When A15 V3Si (space group Pm-3n) is calculated with PET-OMAD-S (machine-learned potential) (remark: without LO-TO splitting), the top optical phonon is 353 cm-1.
When NbSiAs (space group P4/nmm) (-3.6% biaxial strain in the (001) plane) is calculated with PBEsol, the resistivity times mean free path, ρλ (along c) is 68.70 10⁻¹⁶ Ω m², the energy relative to the unstrained cell is 51.07 meV/atom and the mean in-plane stress, positive in tension is -15.16 GPa.
We ran PBEsol on C54-TiSi2 and found that its density of states within about 0.2 eV of the Fermi level is 0.370 states/eV per atom, its shear modulus (Hill average) is 122.0 GPa, its Young's modulus (Hill average) is 289.4 GPa, its Poisson's ratio (Hill average) is 0.185, its longitudinal speed of sound in a polycrystal is 8.699 km/s and its transverse speed of sound in a polycrystal is 5.405 km/s. When it is measured, the shear modulus is 115 GPa, the Young's modulus is 278.1 GPa (single crystal, Hill average of Nakamura's measured elastic constants), the Poisson's ratio is 0.24, the longitudinal speed of sound is 8.629 km/s (single crystal, Hill average of Nakamura's measured single-crystal elastic constants) and the transverse speed of sound is 5.345 km/s (single crystal, Hill average of Nakamura's measured single-crystal elastic constants).
We ran r2SCAN on WTa2N3 (space group No. 189) and found that its volume is 11.2 Å³/atom.
We ran PET-MAD-S 1.6 (machine-learned potential) on zinc-blende InP (space group F-43m) and found that its volume is 25.7 Å³/atom. As measured, it has a volume of 25.03 Å³/atom (diffraction).
We ran SCAN on Ga3Ni2 (space group No. 164) and found that its volume is 13.4 Å³/atom. As measured, it has a volume of 13.89 Å³/atom (diffraction).
When ordered Hf0.25Zr0.75NiSn (space group No. 215) is calculated with LDA, the highest zone-centre vibration of the computed cell is 241.9 cm⁻¹ and the energy of mixing from HfNiSn and ZrNiSn in the F-43m structure is -0.043 meV/atom.
We ran PET-OMat-S (machine-learned potential) on 2H-NbLiS2 (space group No. 194) (at a pressure of 3 GPa) and found that its mean lattice thermal conductivity at 300 K is 13.78 W/(m K), its lattice thermal conductivity across the c axis at 300 K is 18.44 W/(m K), its lattice thermal conductivity along the c axis at 300 K is 4.446 W/(m K) and its mean lattice thermal conductivity at 300 K with a single isotope of each element is 13.99 W/(m K).
When ZrC2 (space group No. 191) is calculated with WC, the density of states within about 0.2 eV of the Fermi level is 0.318 states/eV per atom and the mean Fermi velocity is 8.036 10⁵ m/s.
When ordered Al0.75In0.25P (space group No. 215) is calculated with PW91 (remark: doubtful: it includes the strain energy of another functional's geometry), the energy of mixing from InP and AlP in the F-43m structure is 12.80 meV/atom.
When Al5CuRuW (space group No. 123) is calculated with r2SCAN, the shear modulus (Hill average) is 108.3 GPa, the Young's modulus (Hill average) is 267.3 GPa, the elastic constant C11 is 270.6 GPa, the elastic constant C12 is 136.6 GPa, the elastic constant C13 is 99.95 GPa and the elastic constant C33 is 293.6 GPa.
When Ag (space group No. 225) (+0.75% isotropic strain within the (001) plane) is calculated with PBEsol, the density is 10.72 g/cm³, the mean distance to the nearest neighbour is 2.860 Å, the shortest distance from Ag to its first shell of neighbours is 2.860 Å, the longest distance from Ag to its first shell of neighbours is 2.888 Å and the strain normal to the (001) plane is -1.227 %. Measurements on unstrained Ag (Fm-3m) find a density of 10.5 g/cm³ (pure).
We ran PBEsol on AuGa2 (space group Fm-3m) (+1.2% uniaxial strain along [001]) and found that its lowest optical phonon at the zone centre (negative if imaginary) is 138.4 cm⁻¹, its resistivity from phonons at 300 K (in the basal plane) is 9.730 μΩ cm, its resistivity from phonons at 300 K (along c) is 9.309 μΩ cm, its electron-phonon coupling constant λ is 0.517 and its electrons' mean free path at 300 K is 11.44 nm. In experiments on unstrained AuGa2 (Fm-3m), the resistivity is 12.9 μΩ cm (293 K, quoted from Jan and Pearson). In experiments on unstrained AuGa2 (fluorite, Fm-3m), the electron–phonon coupling constant is 0.442 (single crystal, by McMillan's formula, from measured Tc, assuming mu* = 0.1).
When B2 AgMg (+2.4% isotropic strain within the (110) plane) is calculated with PET-OMAD-S (machine-learned potential), the energy relative to the unstrained cell is 7.814 meV/atom and the mean in-plane stress, positive in tension is 2.782 GPa.
When rock-salt LiCl (space group No. 225) is calculated with WC, the mean electron mass is 0.46 m_e.
We ran r2SCAN on MoTiN (space group No. 156) (in the unit cell of TiMoC) and found that its resistivity times mean free path, ρλ (in the basal plane) is 10.79 10⁻¹⁶ Ω m² and its resistivity times mean free path, ρλ (along c) is 9.791 10⁻¹⁶ Ω m².
We ran PBEsol on epsilon-ZrH2 (space group I4/mmm) and found that its elastic constant C13 is 113.8 GPa, its elastic constant C33 is 158.9 GPa, its elastic constant C44 is 36.34 GPa, its Poisson's ratio (Hill average) is 0.386, its longitudinal speed of sound in a polycrystal is 5.704 km/s and its transverse speed of sound in a polycrystal is 2.459 km/s.
We ran PBEsol on AlB2N3 (space group No. 119) (+1.6% biaxial (001) strain at constant perpendicular cell length) and found that its mean distance to the nearest neighbour is 1.664 Å, its shortest distance from B to its first shell of neighbours is 1.626 Å and its longest distance from B to its first shell of neighbours is 1.635 Å.
When W2RhTa (space group No. 123) is calculated with PBEsol, the volume is 15.7 Å³/atom.
When Ca2N (space group No. 166) (+1.5% biaxial (0001) strain at constant perpendicular cell length) is calculated with PBEsol, the density of states within about 0.2 eV of the Fermi level is 0.310 states/eV per atom, the mean Fermi velocity is 4.488 10⁵ m/s, the Drude plasma energy (mean over directions) is 2.642 eV, the Drude plasma energy (in the basal plane) is 3.169 eV, the Drude plasma energy (along c) is 0.922 eV and the resistivity times mean free path, ρλ (mean over directions) is 31.98 10⁻¹⁶ Ω m². Measurements on unstrained Ca2N (R-3m) find a plasma energy of 2.78 eV (Drude-Lorentz fit to reflectivity).
When Nb4CN3 (space group No. 123) is calculated with PBEsol, the elastic constant C33 is 724.5 GPa, the elastic constant C44 is 108.6 GPa, the Poisson's ratio (Hill average) is 0.282, the longitudinal speed of sound in a polycrystal is 8.167 km/s, the transverse speed of sound in a polycrystal is 4.502 km/s and the elastic Debye temperature is 679.2 K.
We ran r2SCAN on In (space group No. 139) ([100] axis strained uniaxially by +2.4%) (remark: doubtful: the k-mesh, or the interpolation on it, may be too coarse) and found that its energy relative to the unstrained cell is -0.565 meV/atom and its uniaxial stress, positive in tension is 0.185 GPa.
When NbTa2N3 (space group No. 155) (+3.6% isotropic strain within the (0001) plane) is calculated with MACE-MPA-0 (machine-learned potential), the volume is 11.5 Å³/atom.
We ran PBEsol on zinc-blende ZnS (space group No. 216) (+1.6% isotropic strain within the (001) plane) and found that its volume is 19.4 Å³/atom. In experiments on unstrained ZnS (F-43m), the volume is 19.78 Å³/atom (diffraction).
We ran PBEsol on HSE06 bands + SOC on ordered ZnS0.5Te0.5 (space group No. 160) and found that its electron mobility at 300 K (mean over directions) is 490.6 cm²/(V s), its electron mobility at 300 K (in the basal plane) is 479.4 cm²/(V s), its electron mobility at 300 K (along c) is 513.2 cm²/(V s), its electron mobility at 300 K (along the stress) is 513.2 cm²/(V s), its electron mobility at 300 K (across the stress, on average) is 479.4 cm²/(V s) and its hole mobility at 300 K (mean over directions) is 183.1 cm²/(V s).
We ran HSE06@PBE on AlGa2N3 (space group No. 119) and found that its calculated band gap is 3.76 eV. In the lab, AlGa2N3 (alloy, P63mc) shows a band gap of 4.09 eV (film, photoluminescence peak).
When half-Heusler ZnLiP (at a pressure of 8 GPa) is calculated with PBEsol (remark: without LO-TO splitting), the top optical phonon is 434 cm-1. Measurements on ZnLiP (F-43m) at ambient pressure find a highest zone-centre phonon of 363 cm⁻¹ (Raman scattering).
When BaCO3 (space group R3m) is calculated with PBE+D3(BJ), the mean electron mass is 0.96 m_e.
When LaLu3S4 (space group Pm-3m) is calculated with PBEsol, the volume is 20.4 Å³/atom.
When rock-salt NaCl (space group Fm-3m) (at 8 GPa) is calculated with PBE, the mean electron mass is 0.38 m_e.
When VTaNbC3 (space group I4mm) is calculated with PBEsol, the bulk modulus is 320 GPa.
When PbFBr (space group No. 129) is calculated with PET-OMAD-S (machine-learned potential), the elastic constant C44 is 18.50 GPa, the Poisson's ratio (Hill average) is 0.329, the longitudinal speed of sound in a polycrystal is 2.884 km/s, the transverse speed of sound in a polycrystal is 1.457 km/s and the elastic Debye temperature is 174.3 K.